Q: What does BEEF-vdW give for Au₂Cu₃ in I4/mmm, no. 139?
A: The energy of formation is 0.0 eV per atom.

Q: What does PET-OMat-S (machine-learned potential) give for Hf10In6N in P-31m?
A: The lowest optical phonon at the zone centre (negative if imaginary) is 25.80 cm⁻¹.

Q: What does HSE06+D3(BJ) give for LiH4PCO3 in P21/c (-2.4% uniaxial strain along [010])?
A: The volume is 10 Å³ per atom.
Experiment gives unstrained LiH4PCO3 (P21/c) a volume of 9.95 Å³/atom (85 K, diffraction).

Task: estimate the r2SCAN+SOC result for Ni₂PdSn in Ama2, no. 40 (at 4 GPa).
Answer: density of states within about 0.2 eV of the Fermi level 0.491 states/eV per atom

Q: What does HISS give for BaEuIrZn₆ in P3m1, no. 156 (on the lattice of BaCaIrZn6)?
A: The net moment is 0.8 μB per atom.

Q: What does hybrid DFT (HSE06) give for Ta₂TiSi₂C₅ in P3m1, no. 156 (P3m1 order with 10% unlike pairs) (remark: doubtful: it includes the strain energy of another functional's geometry)?
A: The energy of formation is -0.1 eV per atom.

Task: estimate the SevenNet-l3i5 (machine-learned potential) result for CsCrSb₂S₇ in C2, no. 5.
Answer: lowest optical phonon at the zone centre (negative if imaginary) 21.93 cm⁻¹

Task: estimate the DFT (r2SCAN) result for CeCu₂Si₂ in I4/mmm, no. 139 (remark: doubtful).
Answer: density of states within about 0.2 eV of the Fermi level 1.046 states/eV per atom

Q: What does r2SCAN+D3(BJ)-ATM give for Nb₂WVS₈ in Pmm2, no. 25?
A: The calculated band gap is 0.0 eV.

Q: What does HSE06+BSE give for α-dimagnesium tricarbide (+1% biaxial strain in the (001) plane)?
A: The binding energy of the lowest direct exciton is 0.655 eV and the refractive index at 589 nm with excitons is 2.612.

Task: estimate the r2SCAN+rVV10 result for MnFeSe₂F₂ in Pm, no. 6 (remark: doubtful: it includes the strain energy of another functional's geometry).
Answer: energy of formation -1.3 eV per atom

Q: What does hybrid DFT (HSE06) give for Pb₂Mo₂NO₅ in P4/mmm, no. 123?
A: The calculated band gap is 0.0 eV.

Task: estimate the DFT (PBEsol) result for CoPd7Si2 in I4/mmm.
Answer: largest spin moment on one atom 2.082 μB

Task: estimate the r2SCAN+D3(BJ) result for As₂S₂Se in R3̄m, no. 166.
Answer: hole mass (harmonic mean over directions) 0.443 m_e, shear modulus (Hill average) 27.01 GPa, Young's modulus (Hill average) 66.69 GPa, elastic constant C11 123.5 GPa and elastic constant C12 37.98 GPa

Task: estimate the MACE-MPA-0 (machine-learned potential) result for PbSnBi₂ in Fm3̄m, no. 225.
Answer: energy of formation 0.1 eV per atom

Q: What does DFT (r2SCAN) give for Pb₄Zn₄Se₇Te in P3m1, no. 156?
A: The energy of formation is -0.6 eV per atom.

Task: estimate the DFT (PBEsol) result for Ag₂ZnSnS₃Te in Cm, no. 8.
Answer: energy of formation -0.3 eV per atom

Task: estimate the DFT (PBEsol) result for D03 Mn₃Ga (+2% biaxial strain in the (111) plane).
Answer: net moment 0.0 μB per atom
Experiment gives Mn3Ga (cubic D0_3, Fm-3m) a saturation moment per atom of 0.133 μB (film, 300 K, on V-buffered MgO, possible atomic disorder).

Q: What does DFT (LDA) give for Co₂PtGeSi₂ in P4/mmm, no. 123 (on the lattice of Co2NiGeSi2)?
A: The density of states within about 0.2 eV of the Fermi level is 0.784 states/eV per atom.

Task: estimate the DFT (LDA) result for AlBN₂ in P4̄m2, no. 115.
Answer: calculated smallest direct gap 3.032 eV

Q: What does DFT (LDA) give for low-cristobalite aluminium orthophosphate?
A: The volume is 13 Å³ per atom.
In the lab, AlPO4 (P3121) shows a volume of 12.86 Å³/atom (diffraction).

Q: What does DFT (r2SCAN) give for LaRuCoSi₂ in I4̄m2, no. 119?
A: The volume is 17 Å³ per atom.

Q: What does DFT (r2SCAN) give for Al₈PAs₅Sb₂ in R3m, no. 160?
A: The energy of formation is -0.5 eV per atom.

Q: What does SG4 give for Ca₃Au₂AgAl₃ in P6̄2m, no. 189?
A: The energy of formation is -0.5 eV per atom.